First-principles data

Compound, Space group, System, observed, Method, Remark, Result
Ni2CuAl3, P-3m1, -, -, TM, -, cell volume per atom 12.0 Å3/atom
AgCuCdSiS4, I-4, -, -, AM05, -, theoretical electronic band gap 0.86 eV
ScAlGe, P-62m, -, -, OFR2, -, average DOS within approximately ±0.2 eV of the Fermi level 0.416 states/eV per atom
Cd3HgZn2Te6, Cm, +2% (100) biaxial strain, -, Stillinger-Weber (force field), without LO-TO splitting, highest optical phonon frequency at Γ 257 1/cm
Ru2Ga3, I4/mmm, -, -, HSE06, -, ΔEf -0.48 eV atom⁻¹
Nb2W2RuC5, P3m1, -, -, rSCAN, -, cell volume per atom 10.7 Å3/atom
BeCdSSe, Pmm2, -, -, PET-OMAD-S (machine-learned potential), -, lowest zone-centre optic mode frequency (negative when imaginary) 82.68 1/cm
IrAsO4, I41md, -, -, r2SCAN, -, magnetic moment 0.00 μ_B/atom
ordered Cd0.6Hg0.4S0.2Te0.8, Imm2, -, -, Stillinger-Weber (force field), -, Hill-averaged shear modulus GH 19.69 GPa; aggregate Young's modulus Y (VRH) 51.64 GPa; Poisson's ratio (Hill) 0.311; polycrystalline longitudinal sound velocity 3.282 km s⁻¹; polycrystalline shear wave velocity 1.718 km s⁻¹; Debye temperature ΘD from the average sound velocity 180.4 K
LaAuO2, R-3m, under 4 GPa pressure, -, HISS, -, theoretical Eg (direct) 4.094 eV
In2Ga2PAs3, R3m, at 2 GPa, -, PBEsol, without LO-TO splitting, highest optical phonon frequency at Γ 329 1/cm
Mg2SiO4, Cmc21, under 20 GPa pressure, "Mg2SiO4 (forsterite, Pnma) at ambient pressure: band gap 8.8 eV (298 K, approximate value)", MS1, -, theoretical Eg (direct) 6.486 eV
CdZrAg, P63/mmc, -, -, PBEsol, -, ab-plane ρ × λ 39.54 10⁻¹⁶ Ω m²; ρ0λ along c 6.905 10⁻¹⁶ Ω m²; Poisson's ratio (Hill) 0.328; polycrystalline longitudinal sound velocity 4.260 km s⁻¹; polycrystalline shear wave velocity 2.154 km s⁻¹; Debye temperature ΘD from the average sound velocity 269.4 K
In3ScO6, R-3, -, -, LDA, -, cell volume per atom 12.5 Å3/atom
Ag2Cu, P4/nmm, -, -, PBEsol, -, lowest zone-centre optic mode frequency (negative when imaginary) 69.42 1/cm
TaW3, P4/mmm, -, -, EAM (force field), -, cell volume per atom 16.3 Å3/atom
famatinite-type In0.75Ga0.25As, -, -, "In0.75Ga0.25As (alloy, F-43m): band gap 0.57 eV (13 K, photoluminescence)", HSE06, -, theoretical Eg (direct) 0.517 eV
CoPdNi4, P2/m, -, -, LDA, -, average DOS within approximately ±0.4 eV of the Fermi level 1.517 states/eV per atom; DOS spin polarization near EF -64.06 %; largest atomic spin magnetic moment 1.757 μ_B
GeSi2, P3m1, +2.4% strain applied along the [0001] axis, -, HSEsol, -, theoretical electronic band gap 0.96 eV
V2Ru, P-3m1, -, -, PBEsol, -, ab-plane ρ × λ 11.38 10⁻¹⁶ Ω m²; ρ0λ along c 9.530 10⁻¹⁶ Ω m²; Poisson's ratio (Hill) 0.306; polycrystalline longitudinal sound velocity 6.875 km s⁻¹; polycrystalline shear wave velocity 3.632 km s⁻¹; Debye temperature ΘD from the average sound velocity 514.6 K
Al3BNP3, Cm, -, -, HSE06, -, ΔEf -0.48 eV atom⁻¹
CsHF, C2/m, +0.75% strain applied along the [100] axis, -, LDA, doubtful: it relaxed to a cell whose proportions differ from the given one's by over 8%, total energy per atom referenced to zero strain 0.231 meV atom⁻¹; stress along the uniaxial loading direction (positive for tension) 0.420 GPa
NbAsP, C2/m, -, -, AM05, -, cell volume per atom 16.8 Å3/atom
ordered Hf0.5Zr1.5TaN3, P-6m2, -, -, r2SCAN+SOC, -, ΔEf -1.64 eV atom⁻¹
2H-CuGaO2, P63/mmc, -, CuGaO2 (R-3m): density 6.034 g/cm³ (X-ray), r2SCAN, -, D_calc 6.254 g/cm³; mean NN distance 1.890 Å; unit-cell edge length a 2.973 Å; lattice parameter c 11.46 Å; Ga–neighbour distance averaged over the 6 closest atoms 1.992 Å
MoP2, C2/m, at 9 GPa, -, LDA, -, average DOS within approximately ±0.2 eV of the Fermi level 0.193 states/eV per atom
ordered Al1.5In0.5S3, R3, -, -, PBEsol, -, cell volume per atom 18.2 Å3/atom
Ag2CoSnS4, I-42m, -, -, r2SCAN, not the ground state, D_calc 4.811 g/cm³; mean NN distance 2.376 Å; unit-cell edge length a 5.461 Å; lattice parameter c 12.07 Å; mean distance d_avg of the 4 nearest atoms from the Ag site 2.541 Å
V3Ru, Cmcm, lattice fixed to that of Ti3Ru, -, r2SCAN, -, electrical resistivity at 300 K 24.0 μΩ·cm
BeMg2CdTe4, Cm, -, -, r2SCAN, -, ΔEf -0.74 eV atom⁻¹
CoNi2Ga, P4/mmm, -3% strain applied along the [001] axis, -, PBEsol+SOC, -, magnetic moment 0.48 μ_B/atom
Mg2PbSiAs4, I-4, -, -, HSE06, without LO-TO splitting, highest optical phonon frequency at Γ 386 1/cm